First-principles data

Formula & Symmetry & Functional & Result \\
\hline
YF3 & P-3c1 & an estimate of Ce³⁺'s light (r²SCAN+U ΔSCF and a learned potential's force constants, scaled to measurement) & estimated E$_{em}$ (Ce³⁺, 5d→4f) 4.63 eV \\
phenakite-type Be$_{2}$GeO$_{4}$ & - & r²SCAN & decomposition energy per O$_{2}$ released 5.55 eV per molecule; first-step weight loss due to O$_{2}$ release 20.7 % \\